Calculated properties

With PW91, we obtain for Ba3EuSi8 [No. 65] a density of states within about 0.4 eV of the Fermi level of 0.680 states/eV per atom, a spin polarisation near the Fermi level of 22.63 % and a largest spin moment on one atom of 6.698 μB.

With PET-OMat-S (machine-learned potential), we obtain for ordered Ta0.5Nb0.5W [No. 216] (remark: without LO-TO splitting) a highest zone-center phonon of 224 cm-1.

Calculations on ordered W0.5Mo0.5 [No. 25] (-2.4% uniaxial strain parallel to [010]) with DFT (PBEsol) yield a density of states within about 0.2 eV of the Fermi level of 0.542 states/eV per atom and a uniaxial stress, positive in tension of -8.546 GPa.

With WC, we obtain for antiperovskite CSc3Tl a formation energy of -0.72 eV/atom.

With DFT (PBEsol), we obtain for BeNaSb [No. 194] (biaxial ε∥ = -1.6%, (0001) plane) an energy relative to the unstrained cell of 6.322 meV/atom and a mean in-plane stress, positive in tension of -2.681 GPa.

With DFT (PBE), we obtain for low quartz (silica) (biaxial ε∥ = -1%, (0001) plane) a lattice constant a of 4.979 Å, a lattice constant c of 5.528 Å, a density of 2.522 g/cm³, a mean distance to the nearest neighbour of 1.625 Å, a shortest distance from O to its first shell of neighbours of 1.625 Å and a longest distance from O to its first shell of neighbours of 1.628 Å. Experiment gives unstrained SiO2 (alpha quartz, P3121) a = 4.913, c = 5.405 Å (298 K, X-ray powder diffraction). Experiment gives unstrained SiO2 (β-quartz (low-temperature, trigonal), P3121) a density of 2.65 g/cm³ (298 K).

Calculations on MgO3Zn2 [No. 36] (Cmc21 site ordering, fraction of unlike pairs = 33%) with r2SCAN meta-GGA (remark: doubtful: it includes the strain energy of another functional's geometry) yield a formation energy of -2.08 eV/atom.

With PET-OMAD-S (machine-learned potential), we obtain for Au3IrPd2 [No. 12] (biaxial ε∥ = -0.8%, (100) plane) an energy relative to the unstrained cell of 1.561 meV/atom and a mean in-plane stress, positive in tension of -1.997 GPa.

Calculations on wurtzite gallium antimonide [No. 186] with DFT (PBE) yield a shear modulus (Hill average) of 28.16 GPa, a Young's modulus (Hill average) of 70.03 GPa, an elastic constant C11 of 86.44 GPa, an elastic constant C12 of 28.69 GPa, an elastic constant C13 of 19.66 GPa and an elastic constant C33 of 100.5 GPa. In the lab, GaSb (F-43m) shows a shear modulus of 34.2 GPa (isotropic average of measured elastic constants). In the lab, GaSb (sphalerite, F-43m) shows a Young's modulus of 76 GPa.

With DFT (PBEsol), we obtain for scandium niobate (ScNbO4) [No. 115] a formation energy of -3.06 eV/atom.

Calculations on HfS4Sn [No. 164] with rev-vdW-DF2 yield a volume of 22.7 Å³/atom.

With DFT (PBEsol), we obtain for HfO6Sr2Zr [No. 87] (biaxial ε∥ = +1.6%, (001) plane) a lattice constant a of 5.817 Å, a lattice constant c of 8.228 Å, a density of 6.452 g/cm³, a mean distance to the nearest neighbour of 2.182 Å, a shortest distance from Zr to its first shell of neighbours of 2.065 Å and a longest distance from Zr to its first shell of neighbours of 2.113 Å.